TiWMo2Si8 (space group P4/mmm) by PET-OMat-S (machine-learned potential) => c$_{44}$ 164.5 GPa, Poisson's ratio ν$_{H}$ in the Hill approximation 0.196, v$_{L}$ (polycrystal) 7.539 km/s, transverse wave speed c$_{T}$ in a polycrystalline solid 4.637 km/s, elastic-constant Debye temperature T$_{D}$ 635.8 K
TiMo$_{2}$AlN$_{4}$ (space group P3m1) by PET-OMAD-S (machine-learned potential) => c$_{44}$ 52.31 GPa, Poisson's ratio ν$_{H}$ in the Hill approximation 0.379, v$_{L}$ (polycrystal) 7.182 km/s, transverse wave speed c$_{T}$ in a polycrystalline solid 3.167 km/s, elastic-constant Debye temperature T$_{D}$ 472.1 K
LaHCl$_{2}$ (space group R3m) by optB88-vdW => c$_{44}$ 9.24 GPa, Poisson's ratio ν$_{H}$ in the Hill approximation 0.243
Au$_{2}$AgIn (space group I4/mmm) by PET-OMat-S (machine-learned potential) => c$_{44}$ 24.45 GPa, Poisson's ratio ν$_{H}$ in the Hill approximation 0.438, v$_{L}$ (polycrystal) 2.855 km/s, transverse wave speed c$_{T}$ in a polycrystalline solid 0.952 km/s, elastic-constant Debye temperature T$_{D}$ 121.0 K
Ir$_{4}$Sb$_{4}$TeSe$_{3}$ (space group R3) by PET-OMAD-S (machine-learned potential) => c$_{44}$ 85.22 GPa, Poisson's ratio ν$_{H}$ in the Hill approximation 0.259, v$_{L}$ (polycrystal) 4.653 km/s, transverse wave speed c$_{T}$ in a polycrystalline solid 2.655 km/s, elastic-constant Debye temperature T$_{D}$ 321.9 K
CuGa5O8 (space group F-43m) by DFT (PBEsol) => c$_{44}$ 76.69 GPa, largest local spin magnetic moment μ$_{spin}$ 0.110 μ_B, Poisson's ratio ν$_{H}$ in the Hill approximation 0.339, v$_{L}$ (polycrystal) 6.543 km/s, transverse wave speed c$_{T}$ in a polycrystalline solid 3.227 km/s, elastic-constant Debye temperature T$_{D}$ 494.7 K
CaPdO$_{3}$ (space group P6$_{3}$22) by SevenNet-0 (machine-learned potential) => c$_{44}$ 38.47 GPa, Poisson's ratio ν$_{H}$ in the Hill approximation 0.339, v$_{L}$ (polycrystal) 5.407 km/s, transverse wave speed c$_{T}$ in a polycrystalline solid 2.671 km/s, elastic-constant Debye temperature T$_{D}$ 371.2 K
Y3Cu2Al (space group P4/mmm) by SevenNet-l3i5 (machine-learned potential) => c$_{44}$ 23.17 GPa, Poisson's ratio ν$_{H}$ in the Hill approximation 0.353, v$_{L}$ (polycrystal) 4.341 km/s, transverse wave speed c$_{T}$ in a polycrystalline solid 2.071 km/s, elastic-constant Debye temperature T$_{D}$ 247.9 K
ZnSb$_{2}$Te (space group R3m) by PET-OMAD-S+D3(BJ) (machine-learned potential) => c$_{44}$ 25.02 GPa, Poisson's ratio ν$_{H}$ in the Hill approximation 0.278
Sr$_{4}$SnP (space group P4/mmm) by PET-MAD-S 1.6 (machine-learned potential) => c$_{44}$ 6.53 GPa, Poisson's ratio ν$_{H}$ in the Hill approximation 0.318, v$_{L}$ (polycrystal) 3.515 km/s, transverse wave speed c$_{T}$ in a polycrystalline solid 1.816 km/s, elastic-constant Debye temperature T$_{D}$ 181.8 K
Pd$_{2}$ZnAl (space group P4/mmm) by PET-OMat-S (machine-learned potential) => c$_{44}$ 72.45 GPa, Poisson's ratio ν$_{H}$ in the Hill approximation 0.404
V$_{2}$FePd$_{5}$ (space group I4/mmm) by SevenNet-0 (machine-learned potential) => c$_{44}$ 58.09 GPa, Poisson's ratio ν$_{H}$ in the Hill approximation 0.381, v$_{L}$ (polycrystal) 4.725 km/s, transverse wave speed c$_{T}$ in a polycrystalline solid 2.069 km/s, elastic-constant Debye temperature T$_{D}$ 285.5 K
MgSc$_{2}$Ga (space group P4/mmm) by PET-OMat-S (machine-learned potential) (remark: doubtful: it relaxed to a cell whose proportions differ from the given one's by over 8%) => c$_{44}$ 66.59 GPa, Poisson's ratio ν$_{H}$ in the Hill approximation 0.289, v$_{L}$ (polycrystal) 5.243 km/s, transverse wave speed c$_{T}$ in a polycrystalline solid 2.854 km/s, elastic-constant Debye temperature T$_{D}$ 345.9 K
ZnNi2Sb (space group Fm-3m) by DFT-LDA => c$_{44}$ 50.93 GPa, Poisson's ratio ν$_{H}$ in the Hill approximation 0.409, v$_{L}$ (polycrystal) 4.720 km/s, transverse wave speed c$_{T}$ in a polycrystalline solid 1.847 km/s, elastic-constant Debye temperature T$_{D}$ 264.2 K
TlZnRhI$_{6}$ (space group P312) by PET-MAD-S 1.6 (machine-learned potential) => c$_{44}$ 5.87 GPa, Poisson's ratio ν$_{H}$ in the Hill approximation 0.301, v$_{L}$ (polycrystal) 2.086 km/s, transverse wave speed c$_{T}$ in a polycrystalline solid 1.112 km/s, elastic-constant Debye temperature T$_{D}$ 109.8 K
CsNa$_{2}$InCl$_{6}$ (space group R3) by PET-OMAD-S (machine-learned potential) => c$_{44}$ 7.19 GPa, Poisson's ratio ν$_{H}$ in the Hill approximation 0.298, v$_{L}$ (polycrystal) 2.937 km/s, transverse wave speed c$_{T}$ in a polycrystalline solid 1.576 km/s, elastic-constant Debye temperature T$_{D}$ 171.6 K
Sr2SbBr (space group I41/amd) by PET-OMAD-S (machine-learned potential) => c$_{44}$ 13.27 GPa, Poisson's ratio ν$_{H}$ in the Hill approximation 0.217, v$_{L}$ (polycrystal) 3.442 km/s, transverse wave speed c$_{T}$ in a polycrystalline solid 2.069 km/s, elastic-constant Debye temperature T$_{D}$ 208.8 K
BaAl$_{2}$Si$_{2}$ (space group P$\bar{3}$m1) by PET-OMat-S (machine-learned potential) => c$_{44}$ 18.19 GPa, Poisson's ratio ν$_{H}$ in the Hill approximation 0.303, v$_{L}$ (polycrystal) 4.948 km/s, transverse wave speed c$_{T}$ in a polycrystalline solid 2.630 km/s, elastic-constant Debye temperature T$_{D}$ 300.5 K
SrNiSn$_{2}$Si (space group I4mm) by PET-OMat-S (machine-learned potential) => c$_{44}$ 33.18 GPa, Poisson's ratio ν$_{H}$ in the Hill approximation 0.297, v$_{L}$ (polycrystal) 4.162 km/s, transverse wave speed c$_{T}$ in a polycrystalline solid 2.235 km/s, elastic-constant Debye temperature T$_{D}$ 263.7 K
Ti2ZnAl (space group I4/mmm) by MACE-MPA-0 (machine-learned potential) => c$_{44}$ 114.5 GPa, Poisson's ratio ν$_{H}$ in the Hill approximation 0.271, v$_{L}$ (polycrystal) 6.514 km/s, transverse wave speed c$_{T}$ in a polycrystalline solid 3.649 km/s, elastic-constant Debye temperature T$_{D}$ 481.4 K
VAu (space group P4/nmm) by DFT-LDA (remark: doubtful) => c$_{44}$ 46.98 GPa, Poisson's ratio ν$_{H}$ in the Hill approximation 0.418
chalcopyrite CuInSe$_{2}$ (space group I$\bar{4}$2d) by r2SCAN meta-GGA => c$_{44}$ 33.08 GPa, Poisson's ratio ν$_{H}$ in the Hill approximation 0.333, v$_{L}$ (polycrystal) 4.029 km/s, transverse wave speed c$_{T}$ in a polycrystalline solid 2.018 km/s, elastic-constant Debye temperature T$_{D}$ 231.8 K; vs observed: Poisson's ratio 0.35 (polycrystal, 295 K, from pulse-echo speeds of sound), longitudinal speed of sound 3.77 km/s (diamond-like, literature experiment), transverse speed of sound 1.982 km/s (polycrystal, 295 K, ultrasonic pulse-echo), Debye temperature 221.9 K (chalcopyrite)
Ga$_{4}$PBi$_{2}$Sb (space group R3m) by PET-OMAD-S (machine-learned potential) => c$_{44}$ 19.79 GPa, Poisson's ratio ν$_{H}$ in the Hill approximation 0.302, v$_{L}$ (polycrystal) 3.481 km/s, transverse wave speed c$_{T}$ in a polycrystalline solid 1.855 km/s, elastic-constant Debye temperature T$_{D}$ 203.8 K
Mg4AuIn (space group I422) by PET-OMat-S (machine-learned potential) => c$_{44}$ 12.97 GPa, Poisson's ratio ν$_{H}$ in the Hill approximation 0.395
RbK2P (space group Fm-3m) by PBEsol+D3(BJ)-ATM => c$_{44}$ 19.42 GPa, Poisson's ratio ν$_{H}$ in the Hill approximation 0.252, v$_{L}$ (polycrystal) 3.615 km/s, transverse wave speed c$_{T}$ in a polycrystalline solid 2.080 km/s, elastic-constant Debye temperature T$_{D}$ 224.3 K
V$_{8}$Ir (space group I4/mmm) by MACE-MPA-0 (machine-learned potential) => c$_{44}$ 54.83 GPa, Poisson's ratio ν$_{H}$ in the Hill approximation 0.359, v$_{L}$ (polycrystal) 6.048 km/s, transverse wave speed c$_{T}$ in a polycrystalline solid 2.836 km/s, elastic-constant Debye temperature T$_{D}$ 399.4 K
CdSnZn2Te4 (space group I-4) by PET-OMat-S (machine-learned potential) (remark: doubtful: the cell is unstable against strain in DFT) => c$_{44}$ 9.96 GPa, Poisson's ratio ν$_{H}$ in the Hill approximation 0.399, v$_{L}$ (polycrystal) 2.921 km/s, transverse wave speed c$_{T}$ in a polycrystalline solid 1.197 km/s, elastic-constant Debye temperature T$_{D}$ 123.2 K
tetragonal PbTiO3 (space group P4mm) by r2SCAN meta-GGA => c$_{44}$ 57.26 GPa, transverse wave speed c$_{T}$ in a polycrystalline solid 2.313 km/s, elastic-constant Debye temperature T$_{D}$ 325.0 K; vs observed: C44 65 GPa (perovskite, 300 K, Brillouin scattering), Debye temperature 337 K (polycrystal, calorimetric, specific heat)
ZrTi$_{2}$Ru (space group P4mm) by PET-OMAD-S (machine-learned potential) => c$_{44}$ 55.33 GPa, Poisson's ratio ν$_{H}$ in the Hill approximation 0.320, v$_{L}$ (polycrystal) 5.239 km/s, transverse wave speed c$_{T}$ in a polycrystalline solid 2.697 km/s, elastic-constant Debye temperature T$_{D}$ 351.8 K
SrMgAl3 (space group I-4m2) by PET-MAD-S 1.6 (machine-learned potential) => c$_{44}$ 41.54 GPa, Poisson's ratio ν$_{H}$ in the Hill approximation 0.205, v$_{L}$ (polycrystal) 5.795 km/s, transverse wave speed c$_{T}$ in a polycrystalline solid 3.530 km/s, elastic-constant Debye temperature T$_{D}$ 404.8 K
WPt3Cu2 (space group P4/mmm) by PET-OMAD-S (machine-learned potential) => c$_{44}$ 115.7 GPa, Poisson's ratio ν$_{H}$ in the Hill approximation 0.325, v$_{L}$ (polycrystal) 4.339 km/s, transverse wave speed c$_{T}$ in a polycrystalline solid 2.208 km/s, elastic-constant Debye temperature T$_{D}$ 306.6 K
YZn$_{3}$As$_{3}$ (space group P6$_{3}$/mmc) by SevenNet-0 (machine-learned potential) => c$_{44}$ 19.35 GPa, Poisson's ratio ν$_{H}$ in the Hill approximation 0.327, v$_{L}$ (polycrystal) 4.125 km/s, transverse wave speed c$_{T}$ in a polycrystalline solid 2.091 km/s, elastic-constant Debye temperature T$_{D}$ 249.2 K